DFT results

HfMoSi (space group Pnma, orthorhombic) | PBE | density of states within about 0.4 eV of the Fermi energy: 0.426 states/eV per atom
CdZnSe2 (space group R3m, rhombohedral) | PBEsol | atomic volume: 25 Å³ per atom
rocksalt zirconium carbide (110) surface (space group Fm-3m, cubic), 8.3 Å film | PBE | average nearest-neighbor distance: 2.270 Å | separation of the film's two opposite outermost atomic planes: 6.509 Å | minimum interatomic distance: 2.213 Å
Ta2Nb4CN2 (space group C2, monoclinic) | PBE | unit-cell edge length a: 5.344 Å | length of lattice vector b: 9.262 Å | c-axis lattice parameter: 4.962 Å | interaxial angle β in the conventional cell: 90.18 degrees
Sc4Zr3O12 (scandium zirconate) (space group R-3, rhombohedral) | optB88-vdW (remark: doubtful: it includes the strain energy of another functional's geometry) | formation energy: -3.8 eV per atom
cubic titanium carbide (001) surface, 8.7 Å film | PBE | vacuum work function: 4.4 eV; vs experimental value: work function 3.8 eV ((001) face, experiment quoted from Oshima et al.)
stishovite (silica) (space group P4_2/mnm, tetragonal), substitutional N impurity at the O site, 25% N | PBE | unit-cell edge length a: 4.282 Å | c-axis lattice parameter: 2.752 Å | average distance from the dopant site to its 3 nearest neighbors: 1.834 Å | relative change in volume per atom: 3.269 %
In4PAs3 (space group Cm, monoclinic), substitutional Si impurity at the As site (site 4 of 4), 8.33% Si | r2SCAN | unit-cell edge length a: 14.87 Å | length of lattice vector b: 8.507 Å | c-axis lattice parameter: 7.444 Å | average distance from the dopant site to its 4 nearest neighbors: 2.578 Å | relative change in volume per atom: -0.144 %
KO3Cl, film with its surfaces parallel to the (010) planes, about 11 Å thick | LDA | electron affinity χ: 2.1 eV
NiAl3 (space group Cmmm), neutral Al vacancy (next to 10 Al and 2 Ni), 32-atom cell | r2SCAN | density of states within about 0.4 eV of the Fermi energy: 0.409 states/eV per atom
Mo (molybdenum), substitutional Mn, 1 in 32 | PBE | unit-cell edge length a: 3.153 Å | average distance from the dopant site to its 8 nearest neighbors: 2.733 Å | relative change in volume per atom: -0.585 %
CdSnPAs (space group R3m), (11-20) surface, 4.2 Å film | PBEsol | average nearest-neighbor distance: 2.506 Å | separation of the film's two opposite outermost atomic planes: 3.137 Å | minimum interatomic distance: 2.444 Å
SnSiO4 (space group Cmmm, orthorhombic), neutral antisite Si on the Sn sublattice, 24-atom cell | HSE06 | theoretical maximum gap around the Fermi energy: 3.987 eV | theoretical E_LUMO − E_HOMO: 3.987 eV
reidite (zirconium silicate), (001) face, 13.1 Å film | PBE | theoretical lowest direct bandgap: 4.155 eV
CrSBr (chromium sulfide bromide) (space group Pmmn, orthorhombic), 2D sheet, 2 layers | PW91+U | net magnetization: 1.0 μ_B/atom
CuPt-ordered Ga2PAs (11-20) surface, 7.8 Å film | PBE (remark: doubtful: it includes the strain energy of another functional's geometry) | surface formation energy: 0.6 J/m2